DFT results

r²SCAN run on La2ZnTiO6 in R-3 finished: computed band-gap energy = 3.45 eV [measured: La2ZnTiO6 (P21/c): band gap = 3.9 eV (powder, diffuse reflectance)]
GGA-PBE run on BaIr2Ge2 in I4/mmm, (001) surface, another cut finished: surface energy per unit area = 0.82 J/m²
HSE run on Th2N2Se in P-3m1 finished: computed band-gap energy = 2.34 eV
r2SCAN+rVV10 run on B2AsP in R3m finished: mass per unit volume = 4.20 g/cm³, energy above the convex hull of competing phases = 25 meV atom⁻¹, cohesive energy = 5.09 eV/atom
r²SCAN run on Li3Ca3LaN4 in Pm finished: mass per unit volume = 3.19 g/cm³, energy above the convex hull of competing phases = 77 meV atom⁻¹, cohesive energy = 3.93 eV/atom
GGA-PBE run on Cu3Au-type VIr3, (111) surface plane finished: work function = 5.33 eV
r²SCAN run on K7CuSc8Cl16F16 in Fmm2, (021) surface finished: surface energy per unit area = 0.39 J/m²
r²SCAN run on YAgO2 in R-3m finished: ΔEf = -2.48 eV/atom
HSE06+D3 run on HfBrCl in R3m finished: ΔEf = -1.54 eV/atom
G0W0@r2SCAN run on ZrP2O7 in Pnnm finished: minimum direct gap from r²SCAN-based G₀W₀ = 7.64 eV, direct QP gap minus fundamental QP gap (G_0W_0 from r2SCAN) = 0.00 eV
r2SCAN-D4 run on ZIF built from Mg nodes and 2-CN linkers containing H in positions 4 and 5 finished: volumetric mass density = 0.830 g/cm³, maximum inscribed sphere diameter = 10.2 Å
an independent-particle absorption spectrum (r2SCAN+rVV10, shifted to HSE06's gap) run on ScInF6 in R-3, gap: HSE06, wavelength: 589, thickness: 500 finished: computed blueshift of the optical absorption onset from the electronic band gap = 0.18 eV, spread of the absorption onset energy E_onset between polarisations = 0.09 eV, linear absorption coefficient at a wavelength of 589 nm = 0.00 per μm, theoretical maximum solar cell efficiency for a film 500 nm thick = 0.0 %, Abbe value = 79.3
r²SCAN run on Y4N2Te3 in C2/m finished: average volume per atom = 26.4 Å3/atom
r²SCAN run on Mg2BeF6 in P-31m finished: shear elastic modulus = 60 GPa, Young's modulus = 155 GPa
optB86b-vdW run on Lu2CI2 in R-3m finished: ΔEf = -1.02 eV/atom
RPBE run on Nb4FeP in P4/mcc, (100) surface plane finished: ΔE_H (RPBE) = -0.68 eV
GGA-PBE run on SrGe2 in P-3m1, (01-11) surface plane finished: work function = 3.71 eV
r²SCAN run on NpO3 in P4/mmm finished: average volume per atom = 50.7 Å3/atom
r2SCAN+rVV10 run on AsTeI in P3m1 finished: ΔEf = -0.12 eV/atom
r2SCAN (on a learned potential's structures, which DFT didn't relax again where its forces were small, with any size correction from that potential's own relaxations) run on LaScMg2 in Fm-3m, ion: H, by: interstitial, directions: 3 finished: 3D migration barrier of interstitial H = 0.26 eV
r²SCAN run on kieserite-type MgSeO4·H2O finished: computed band-gap energy = 4.56 eV
RPBE run on MgCu4Sn-type NdMgNi4, (111) surface plane finished: ΔE_H (RPBE) = -0.81 eV, ΔE_N (RPBE) = -0.65 eV, RPBE adsorption energy difference E_ads(H) − E_ads(N) = -0.16 eV
r²SCAN run on sellaite (MgF2) finished: computed band-gap energy = 8.07 eV [measured: band gap = 12.2 eV]
a fit to the RPA's screening (on r2SCAN's bands) run on MgAl2Se4 in R-3m finished: screening wavenumber = 1.19 Å⁻¹
r²SCAN run on Li3Te2 in P4/nmm finished: mass per unit volume = 3.87 g/cm³, energy above the convex hull of competing phases = 118 meV atom⁻¹, cohesive energy = 2.81 eV/atom, DOS at EF = 0.10 per eV per atom
LDA run on CH3-functionalized Si(111) surface strained by −2.5% finished: grafting energy = 0.268 eV per site, IP = 3.59 eV, Eea = 3.40 eV
r2SCAN+rVV10 run on VRh in Cmmm, (110) surface finished: surface energy per unit area = 2.81 J/m²
r²SCAN run on NdIr4B4 in P42/n finished: mass per unit volume = 13.63 g/cm³, energy above the convex hull of competing phases = -29 meV atom⁻¹, DOS at EF = 0.26 per eV per atom
r²SCAN run on Li2BeO2 in I-42d finished: shear elastic modulus = 82.3 GPa
r²SCAN run on Hf2PdPt5 in P-62m, (21-30) surface finished: surface energy per unit area = 2.13 J/m²
r2SCAN run on cation-first Al4AsSb3/GaIn3As4 interface with GaIn3As4 under −1% strain (remark: positive if it keeps its carrier in the second material) finished: VBO = -0.243 eV, CB offset = 1.00 eV
DD-r2SCANH with spin-orbit coupling run on LaYO2Br2 in P4mm finished: computed band-gap energy = 6.43 eV